KTaO₃ (potassium tantalum oxide) in #148, (112̄0) facet, film thickness 5.4 Å
functional: HISS
calculated smallest direct gap: 6.598 eV
measured: bulk KTaO3 (Pm-3m): smallest direct gap = 4.35 eV (single crystal, spectroscopic ellipsometry)

B₄P₂AsSb in #8
functional: HSE03
calculated smallest direct gap: 1.468 eV

CaTi2WO8 in C2/m, (100) surface, 3.5 Å film
functional: HISS
calculated smallest direct gap: 2.509 eV

HfO2 in P42/nmc, (101) surface, 14.6 Å film
functional: HISS+SOC
calculated smallest direct gap: 6.859 eV
measured: bulk HfO2 (monoclinic, P21/c): smallest direct gap = 5.61 eV (powder, 300 K, diffuse reflectance)

Al₃BN₂P₂ in #156, (112̄0) facet, film thickness 8.2 Å
functional: r²SCAN
calculated smallest direct gap: 1.544 eV

Cd₄SnS₃Te₂ in #160, (112̄0) facet, film thickness 4.1 Å
functional: HSE06
calculated smallest direct gap: 2.750 eV

SrCaZnP2 in Cmc21, (010) surface, 8.0 Å film
functional: HSE03
calculated smallest direct gap: 0.964 eV

Sc₅AlN₆ in #65, (010) facet, film thickness 13.2 Å
functional: vdW-DF3-opt2
remark: doubtful: the gap is so narrow that the bands may be crossed or inverted
calculated smallest direct gap: 0.135 eV